First-principles data

cubic Au (No. 229) by DFT-LDA -> volume per atom 16.8 A^3/atom [measured: Au (Fm-3m): volume 16.88 Å³/atom (293 K, diffraction)]
tetragonal ZnSiSb₂ (No. 123) by DFT (PBE) -> ⟨vF⟩ 9.691 10⁵ m/s
half-Heusler ScNiSb (F-43m) by DFT-LDA (remark: doubtful: the gap is so narrow that the bands may be inverted) -> direction-averaged hole mass mh (harmonic mean) 0.369 m0
orthorhombic Cd₃Zn₃S₅Se (No. 25) by PET-MAD-S 1.6 (machine-learned potential) -> volume per atom 18.7 A^3/atom
trigonal TiSiO₄ (No. 150) by DFT (PBEsol) -> volume per atom 19.0 A^3/atom
tetragonal VTiTaC₃ (No. 107) by DFT (PBEsol) -> lattice parameter along the a axis 3.048 Å, c lattice constant 12.86 Å, density 8.774 g/cm^3, nearest-neighbor distance averaged over all atoms 2.088 Å, shortest Ti–X distance (X in the first shell) 2.071 Å, distance from Ti to its farthest first-shell neighbor 2.214 Å
Sn₂SiTe₄Se₂, sheet by DFT (r2SCAN) -> formation enthalpy -0.13 eV atom⁻¹
CaSrF4 (R-3m) by DFT (PBEsol) (remark: without LO-TO splitting) -> ω_max(Γ) 325 cm^-1
tetragonal Ba₃Pb₂O₇ (No. 139) by DFT (PBE) -> calculated min. direct gap 0.867 eV
Ti2Ni2Cu2Al9 (P3m1) by EAM (force field) -> volume per atom 16.9 A^3/atom
orthorhombic Re₃Al (No. 63) by DFT (r2SCAN) -> density 16.57 g/cm^3, nearest-neighbor distance averaged over all atoms 2.613 Å, lattice parameter along the a axis 2.817 Å, b 11.00 Å, c lattice constant 7.577 Å, average distance from the Al site to its 6 nearest neighbors 2.623 Å
ZrGeO4 (P4/mmm) by HSEsol -> calculated electronic band gap 0.21 eV
tetragonal Pb₂ZnS₂Te (No. 107) by PET-OMAD-S (machine-learned potential) -> volume per atom 27.5 A^3/atom
Ga2AlAs3 (P3m1), -1.5% biaxial strain in the (0001) plane by rSCAN -> electron effective mass m* 0.08 m0
rhombohedral ordered Na₀.₅Li₀.₅Ta₀.₅Nb₀.₅O₃ (No. 146), (0001) in-plane biaxial strain of -2.4% by DFT (PBE) (remark: doubtful) -> direction-averaged hole mass mh (harmonic mean) 2.496 m0
tetragonal PbTiO₃ (No. 99), under uniaxial strain of +1.6% in the [110] direction by GW (G₀W₀@LDA) -> calculated electronic band gap 3.13 eV
fluorite-type CoSi2 (Fm-3m) by PET-OMAD-S (machine-learned potential) -> wavenumber of the lowest-lying optical phonon at the Brillouin zone centre (negative if imaginary) 330.8 cm^-1
monoclinic K₃NaMnO₄ (No. 15) by PBE+U -> formation enthalpy -1.60 eV atom⁻¹
monoclinic AgCuMn₂As₂ (No. 6), under uniaxial strain of +0.75% in the [100] direction by DFT (PBE) -> distance from As to its farthest first-shell neighbor 2.853 Å, mean lateral strain ε_lat -0.206 %
rhombohedral ordered PbS₀.₇₅Se₀.₁₂₅Te₀.₁₂₅ (No. 166), under uniaxial strain of -1% in the [0001] direction by DFT (PBE) -> electron effective mass m* 0.15 m0
rhombohedral ordered Ge₀.₇Si₀.₃ (No. 160), under uniaxial strain of -3% in the [112̄0] direction by Tersoff (force field) -> strain energy 8.795 meV/atom, σ (uniaxial, tension positive) -4.229 GPa
monoclinic ZrSi₅N₈ (No. 6) by DFT (r2SCAN) (remark: doubtful: it includes the strain energy of another functional's geometry) -> formation enthalpy -1.20 eV atom⁻¹
trigonal InGaAlAs₃ (No. 156) by DFT (PBE) -> formation enthalpy -0.34 eV atom⁻¹
monoclinic OsFeSb₃As (No. 6), under uniaxial strain of -3% in the [010] direction by DFT (PBE) -> σ (uniaxial, tension positive) -5.675 GPa